{"compound": "ScNbB2", "space_group": "No. 31", "system": "neutral v_Sc, supercell size: 32 atoms", "method": "r²SCAN", "density of states within about 0.4 eV of the Fermi level [states/eV per atom]": 0.496}
{"compound": "HfZrS2Se2", "space_group": "No. 8", "system": "two-dimensional crystal, 2 layers thick", "method": "LDA", "electron affinity [eV]": 5.5}
{"compound": "rhombohedral elemental bismuth", "system": "(0001)-oriented surface, 15.5 Å thick", "method": "PET-OMat-S (machine-learned potential)", "surface energy [J/m²]": 0.2, "experiment": "Bi (phase not stated): mean surface energy 0.55 J/m² (523 K, approximate value)"}
{"compound": "GaAl2AsSb2", "space_group": "P1", "system": "neutral Ga interstitial, 24-atom cell, from the pure elements", "method": "MACE-MPA-0 (machine-learned potential)", "formation energy [eV]": 1.3}
{"compound": "GeSiN2O", "space_group": "No. 8", "method": "GGA-PBEsol", "remark": "doubtful: it includes the strain energy of another functional's geometry", "formation energy [eV per atom]": -1.2}
{"compound": "Ni", "space_group": "Fm-3m", "system": "(111) surface, 6.1 Å film", "method": "GGA-PBE", "density of states within about 0.2 eV of the Fermi level [states/eV per atom]": 1.899, "spin polarisation near the Fermi level [%]": -82.80, "largest spin moment on one atom [μB]": 0.687}
{"compound": "NiPd", "system": "(110) surface slab, ≈8-Å-thick layer, film plane {100} in the underlying cubic frame", "method": "GGA-PBEsol", "lattice constant a [Å]": 3.555, "lattice constant b [Å]": 3.767, "mean distance to the nearest neighbour [Å]": 2.526, "height between the outermost atoms [Å]": 5.729}
{"compound": "PbBrI", "space_group": "R3m", "system": "sheet, 2 layers", "method": "r²SCAN", "remark": "doubtful", "ionization potential [eV]": 7.1}
{"compound": "Fe2Co3ZnO8", "space_group": "Imm2", "method": "RPBE", "remark": "doubtful: it includes the strain energy of another functional's geometry", "energy of mixing from Fe5ZnO8 and Co5ZnO8 in the F-43m structure [meV/atom]": 11.36}
{"compound": "gray tin (elemental tin)", "system": "neutral Sn_i, relative to the pure elements, supercell of 32 atoms", "method": "LDA", "remark": "doubtful: it includes the strain energy of another functional's geometry", "formation energy [eV]": 1.8}
{"compound": "delta′-niobium(III) nitride", "system": "neutral v_Nb, 36-site supercell, μ_Nb at the Nb-rich limit", "method": "PET-MAD-S 1.6 (machine-learned potential)", "formation energy [eV]": 1.8}
{"compound": "WMo3S3Te5", "space_group": "No. 1", "system": "P_S (site 3 of 3), site fraction 1/6", "method": "r2SCAN+rVV10", "substitution energy [eV]": 1.5}
{"compound": "nickel diarsenide", "space_group": "No. 225", "method": "LDA", "remark": "without LO-TO splitting", "highest zone-center phonon frequency [cm⁻¹]": 177}
{"compound": "In2SbP", "space_group": "P3m1", "method": "SevenNet-0 (machine-learned potential)", "elastic constant C44 [GPa]": 9.07, "Poisson's ratio (Hill average)": 0.363, "longitudinal speed of sound in a polycrystal [km/s]": 3.217, "transverse speed of sound in a polycrystal [km/s]": 1.490, "elastic Debye temperature [K]": 158.4}
{"compound": "rutile titanium(IV) oxide", "space_group": "No. 136", "system": "(110)-oriented surface, 13.0 Å thick", "method": "GGA-PBEsol", "surface energy [J/m²]": 0.5, "experiment": "TiO2 (rutile, P42/mnm): mean surface energy 2.2 J/m² (surface enthalpy)"}
{"compound": "B2 TiRu", "space_group": "Pm-3m", "system": "Zr substituting for Ti, 1 in 16", "method": "GGA-PBE", "remark": "doubtful", "substitution energy [eV]": 0.6}
{"compound": "Pt2CdZn", "space_group": "P4/mmm", "system": "Sn substituting for Cd, 1 in 8", "method": "LDA", "density of states within about 0.4 eV of the Fermi level [states/eV per atom]": 0.221}
{"compound": "GeSi3", "space_group": "P3m1", "system": "As substituting for Si (site 5 of 9), 1 in 27", "method": "MACE-MPA-0 (machine-learned potential)", "substitution energy [eV]": 0.1}
{"compound": "MgZn4O5", "space_group": "No. 8", "system": "neutral H_i, supercell size: 30 atoms", "method": "r²SCAN", "largest shift of a host atom [Å]": 0.364}
{"compound": "TaWMoP3", "space_group": "No. 156", "system": "(11-20)-oriented surface, 6.5 Å thick", "method": "GGA-PBEsol", "density of states within about 0.2 eV of the Fermi level [states/eV per atom]": 0.878}
{"compound": "B20 NiSi", "space_group": "P213", "method": "r²SCAN", "density of states within about 0.2 eV of the Fermi level [states/eV per atom]": 0.320}
{"compound": "WNbS2Se2", "space_group": "P3m1", "system": "neutral Li interstitial, 24-atom cell", "method": "GFN1-xTB (tight binding)", "density of states within about 0.4 eV of the Fermi level [states/eV per atom]": 0.416}
{"compound": "Ga4AlAs5", "space_group": "No. 160", "method": "AM05", "calculated widest gap near the Fermi level [eV]": 0.635, "calculated gap between filled and empty levels [eV]": 0.635, "experiment": "Al0.2Ga0.8As (alloy, F-43m): band gap 1.7 eV (film, host layers of quantum well solar cell)"}
{"compound": "Ge2Sb2Se2Te3", "space_group": "No. 8", "method": "PET-MAD-S 1.6 (machine-learned potential)", "formation energy [eV per atom]": -0.1}
{"compound": "ScAlN2", "space_group": "No. 123", "system": "(110)-oriented surface, 12.9 Å thick", "method": "HSE06", "calculated smallest direct gap [eV]": 2.363}
{"compound": "Zn2SSe", "space_group": "No. 156", "system": "In_Zn (next to 1 S and 3 Se), site fraction 1/18", "method": "r²SCAN", "remark": "doubtful: the moment doesn't fit the electron count, so bands are partly filled on this k-mesh", "net spin moment of the cell [μB]": 0.744, "largest spin moment on one atom [μB]": 0.196}
{"compound": "SrSi6N8", "space_group": "No. 44", "system": "C_N (site 1 of 3), doped with 12.5% carbon", "method": "PBEsol+D3(BJ)", "calculated widest gap near the Fermi level [eV]": 1.935, "calculated gap between filled and empty levels [eV]": 0.334, "experiment": "undoped SrSi6N8 (Imm2): band gap 3.6 eV (powder, diffuse reflectance edge)"}
{"compound": "HfTi3N4", "space_group": "C2/m", "system": "(010) surface, 6.1 Å film", "method": "r²SCAN", "work function [eV]": 3.2}
{"compound": "V6GaSi", "space_group": "No. 200", "system": "Ge_Si, site fraction 1/4", "method": "GGA-PBE", "substitution energy [eV]": 0.5}
{"compound": "Zr3NbC4", "space_group": "No. 166", "system": "(11-20)-oriented surface, 8.2 Å thick", "method": "GGA-PBE", "work function [eV]": 3.4}
{"compound": "HfSnS2Se2", "space_group": "No. 6", "system": "two-dimensional crystal, 1-layer", "method": "PBE+D3(BJ)", "remark": "doubtful", "work function [eV]": 5.8}
{"compound": "VPBr", "space_group": "No. 156", "system": "two-dimensional crystal, 2 layers thick", "method": "LDA", "density of states within about 0.2 eV of the Fermi level [states/eV per atom]": 0.817, "spin polarisation near the Fermi level [%]": 87.28, "largest spin moment on one atom [μB]": 0.909}